Formula, Symmetry, Theory, Result, measured
Ni2Rh13, No. 2, DFT-r2SCAN, D_calc 12.03 g/cm³; energy relative to the most stable decomposition products 24 meV per atom; cohesive energy (E_coh) 5.31 eV per atom; density of states at the Fermi level 1.26 per eV per atom, -
In2O5Te, No. 14, "the study of doping limits (r²SCAN, against HSE06's band edges)", n-type doping limit (E_CBM − E_F) 0.42 eV; p-type doping limit relative to the valence band maximum 2.04 eV, -
GaNb5Sb2 (112), No. 140, DFT-r2SCAN, specific surface energy 1.76 J/m2, -
Li2Ni3MnO6, C2, r²SCAN+U, bulk modulus K 162 GPa, -
Fe13Ga3 (100), No. 38, RPBE, adsorption energy of atomic oxygen at the GGA-RPBE level -0.35 eV; adsorption energy of atomic carbon at the GGA-RPBE level 1.76 eV; RPBE adsorption energy difference E_ads(C) − E_ads(O) 2.109 eV, -
Sc5Sn (310), No. 63, DFT-r2SCAN, specific surface energy 1.19 J/m2, -
Bi3S6Te (001), No. 2, r²SCAN+rVV10, specific surface energy 0.34 J/m2, -
GeSi7, No. 215, DFT-r2SCAN, mean atomic volume 20.4 Å³/atom, -
La7Nb24O72Sc, No. 1, DFT-r2SCAN, mean atomic volume 14.0 Å³/atom, -
BNiTa, No. 63, DFT-r2SCAN, D_calc 12.63 g/cm³; energy relative to the most stable decomposition products 31 meV per atom; cohesive energy (E_coh) 6.91 eV per atom; density of states at the Fermi level 0.33 per eV per atom, -
beta-BiCsS2, -, DFT-r2SCAN, bulk modulus K 18 GPa, -
Co2GaMn, No. 123, DFT-r2SCAN, magnetic moment 0.00 μB/atom, "Co2GaMn (Fm-3m): net moment 1.02 μB/atom (at 5 K, by SQUID magnetometry, on a single crystal)"
BS3Zr3, No. 11, DFT-r2SCAN, mean atomic volume 19.0 Å³/atom, -
CuSc3Si2 (102), No. 62, DFT-r2SCAN, specific surface energy 1.54 J/m2, -
KPtIn3, Pnma, r²SCAN+rVV10, D_calc 7.66 g/cm³; energy relative to the most stable decomposition products 35 meV per atom; cohesive energy (E_coh) 3.40 eV per atom; density of states at the Fermi level 0.35 per eV per atom, -
La4NiO18Si5, No. 6, DFT-r2SCAN, enthalpy of formation -3.04 eV per atom, -